Simulation summary

According to HSE06, monoclinic RaCO3 (space group P21/m, monoclinic) has a calculated energy gap of 6.13 eV. According to HSE06, wurtzite ZnTe has a calculated energy gap of 2.33 eV. Experimentally, ZnTe (P63mc) has a band gap of 2.3 eV (nanostructure, micro-photoluminescence of single nanowires at room temperature). At the r²SCAN level, hexagonal WPt2 (space group P63/mmc, hexagonal) shows a calculated energy gap of 0.00 eV. According to HSE06, tetragonal Ca2LaReO4(PO4)2 (space group I41/amd, tetragonal) has a calculated energy gap of 3.24 eV. At the r²SCAN level, orthorhombic Ta9Zn (space group Cmmm, orthorhombic) shows a calculated energy gap of 0.00 eV. At the HSE06 level, rhombohedral Li3Ga5N6 (space group R3m, rhombohedral) shows a calculated energy gap of 2.97 eV. According to DD-RSH-CAM with spin-orbit coupling, tetragonal Cu4Ga3AlTe8 (space group P-4, tetragonal) has a calculated energy gap of 1.55 eV. Measurements on CuAl0.25Ga0.75Te2 (alloy, I-42d) find a band gap of 1.34 eV (nanostructure). According to G0W0 with spin-orbit coupling, triclinic CrTa2Re2O15 (space group P-1, triclinic) has a calculated energy gap of 2.56 eV. At the r²SCAN level, orthorhombic SeO2 (space group Pbcm, orthorhombic) shows a calculated energy gap of 3.78 eV. At the HSE06 level, ullmannite-type IrSbSe (space group P213, cubic) shows a calculated energy gap of 1.92 eV. According to HSE06, orthorhombic La15ReO16Se4S8 (space group Pmm2, orthorhombic) has a calculated energy gap of 2.50 eV. At the HSE06 level, tetragonal Na4RuH6 (space group P4/mnc, tetragonal) shows a calculated energy gap of 3.40 eV. According to r²SCAN, orthorhombic CaScMg7Sn (space group Cmcm, orthorhombic) has a calculated energy gap of 0.00 eV. According to HSE06, Th3SbN3 (space group P42/mnm) has a calculated energy gap of 1.05 eV. At the r²SCAN level, cubic CeTe3O8 (space group Ia-3, cubic) shows a calculated energy gap of 2.18 eV. At the r²SCAN level, triclinic Rb12Zn17GeS24 (space group P1, triclinic) (no spin) shows a calculated energy gap of 2.62 eV.